Calculated properties

trigonal PbCdSSe (P3m1, trigonal); GGA-PBE; hole eff. mass (directional harmonic avg.): 0.511 m_e
α-cobalt, +1.6% biaxial strain in (0001), no Poisson relaxation; r²SCAN; DOS near EF (about ±0.2 eV): 0.795 states/eV per atom; mean Fermi speed: 3.546 10⁵ m/s; electron spin polarization in an energy window around EF: -67.50 %; highest spin moment of any atom: 1.911 μB; avg. in-plane stress (+ = tension): 8.610 GPa [measured: unstrained Co (P63/mmc): ordered moment 1.71 μB (powder, for Co)]
trigonal MgGeN2 (magnesium germanium nitride) (P3m1, trigonal), ε_biax = -1.5% in the (0001) plane; PBE+D3(BJ); lowest optical-branch frequency at the BZ center (negative for an imaginary mode): 150.1 1/cm
FeCu3Co4Mn4Ni4 (I4mm); BLYP; net magnetic moment μ: 1.37 Bohr magnetons per atom
GeSe, sheet, +3% biaxial strain in its plane; PET-OMat-S (machine-learned potential) (remark: doubtful: it relaxed to a cell whose proportions differ from the given one's by over 8%); strain energy Es: 10.52 meV atom⁻¹; average in-plane stress (tensile positive): 1.189 N/m
trigonal SnPt2S6 (P-31m, trigonal), ε_biax = +2% in the (0001) plane; HSE06@PBE; computed band gap: 1.14 eV
monoclinic ordered PtGe0.25Si0.75 (Pm, monoclinic), ε_biax = -3.6% in the (100) plane; r2SCAN+rVV10; DOS near EF (about ±0.2 eV): 0.266 states/eV per atom
hexagonal YTiO3 (P6_3/mmc, hexagonal); r²SCAN; net magnetic moment μ: 0.05 Bohr magnetons per atom [measured: YTiO3 (orthorhombic GdFeO3-type perovskite, Pnma): saturation moment per atom 0.16 μB (single crystal, magnetometry)]
Na2TaNbO6 (R3), +2% biaxial strain in the (0001) plane; GGA-PBE; strain energy Es: 8.665 meV atom⁻¹; avg. in-plane stress (+ = tension): 5.364 GPa
monoclinic ordered Ta0.2Nb0.8N (Cm, monoclinic); r²SCAN; atomic volume: 10.9 Å³/atom
trigonal GeSi5C5Sn (P3m1, trigonal), ε_biax = +1% in the (0001) plane; PET-OMat-S (machine-learned potential); strain energy Es: 2.146 meV atom⁻¹; avg. in-plane stress (+ = tension): 2.738 GPa
Ga3TeSeS, ultrathin sheet; LDA; electron effective mass: 0.20 m_e
orthorhombic ordered Ga0.5Al0.5P (Pmc2_1, orthorhombic); SevenNet-l3i5 (machine-learned potential); atomic volume: 20.9 Å³/atom
monoclinic CaBAs (C2/m, monoclinic), ε_biax = -1.2% in the (001) plane; r²SCAN; length of lattice vector a: 8.270 Å; cell length b: 3.565 Å; lattice parameter c: 9.121 Å; theoretical density: 3.283 g/cm3; nearest-neighbor distance averaged over all atoms: 2.248 Å; shortest As–neighbor distance in the first coordination shell: 2.480 Å
SnSSe, sheet, on the lattice of WSSe; HSE06; computed band gap: 0.00 eV
hexagonal WTaSi2 (P-6m2, hexagonal); GGA-PBEsol; atomic volume: 15.2 Å³/atom
Mn2Co3Pt3 (Pmm2), on the lattice of Mn2Co3Ni3; LDA; net magnetic moment μ: 0.70 Bohr magnetons per atom
LiNbO3 (P21/c); HSE06; computed lowest direct bandgap: 4.949 eV [measured: LiNbO3 (R3c): smallest direct gap 4.3 eV (single crystal, 298 K, direct transition)]
ScAlP2 (P3m1), on the lattice of GaAlP2; GGA-PBEsol; hole eff. mass (directional harmonic avg.): 1.951 m_e
VNi3Te8, sheet; r²SCAN (remark: not the ground state; doubtful); E_vac − EF: 4.64 eV
monoclinic SnC2O6 (C2, monoclinic), +1.5% shear deformation between [001] and [010]; GGA-PBEsol; hole eff. mass (directional harmonic avg.): 2.071 m_e; strain energy Es: 0.105 meV atom⁻¹; shearing stress (τ): 0.218 GPa
hexagonal AuPbO2 (P6_3/mmc, hexagonal), -1.6% [0001] uniaxial strain; GGA-PBE; length of lattice vector a: 3.790 Å; lattice parameter c: 12.24 Å; theoretical density: 9.514 g/cm3; nearest-neighbor distance averaged over all atoms: 2.100 Å; shortest O–neighbor distance in the first coordination shell: 1.988 Å; longest O bond length in the first coordination shell: 1.988 Å
rutile ZnF2 (P42/mnm), +1.6% biaxial strain in the (001) plane; GGA-PBE; electron effective mass: 0.44 m_e
monoclinic ScAl2N3 (Cm, monoclinic), +2.4% [100] uniaxial strain; GGA-PBEsol; computed band gap: 3.40 eV
rhombohedral Hf2PtNiSn2 (R3m, rhombohedral), ε_biax = -0.75% in the (0001) plane; GGA-PBEsol; strain energy Es: 1.970 meV atom⁻¹; avg. in-plane stress (+ = tension): -2.105 GPa
hexagonal TaN (tantalum nitride) (P-62m, hexagonal), ε_biax = -1.5% in the (10-10) plane; r2SCAN+rVV10; computed band gap: 0.00 eV [measured: unstrained TaN (ε, hexagonal, P-62m): band gap 0 eV (a metal, no gap)]
B2 TiRu (Pm-3m), +1.2% biaxial strain in the (111) plane; GGA-PBE (remark: without LO-TO splitting); highest phonon wavenumber at q = 0 (without LO–TO splitting): 221 1/cm
wurtzite lithium fluoride, ε_biax = +2% in the (0001) plane; PET-OMAD-S (machine-learned potential); atomic volume: 10.1 Å³/atom [measured: unstrained LiF (Fm-3m): volume 8.17 Å³/atom (diffraction)]
cubic TaMo3 (Pm-3m, cubic); GGA-PBEsol; DOS near EF (about ±0.2 eV): 1.542 states/eV per atom; mean Fermi speed: 3.340 10⁵ m/s
orthorhombic Ag5CuSn2 (Pmm2, orthorhombic), ε_biax = -2% in the (010) plane; GGA-PBE (remark: doubtful); strain energy Es: 5.096 meV atom⁻¹
α-silver(II) fluoride (Pbca, orthorhombic); LDA; formation energy: -1.32 eV atom⁻¹ [measured: formation enthalpy -360 kJ/mol, or -1.244 eV/atom (298 K)]
As2Te3 (C2/m); r2SCAN+rVV10; lowest optical-branch frequency at the BZ center (negative for an imaginary mode): 38.53 1/cm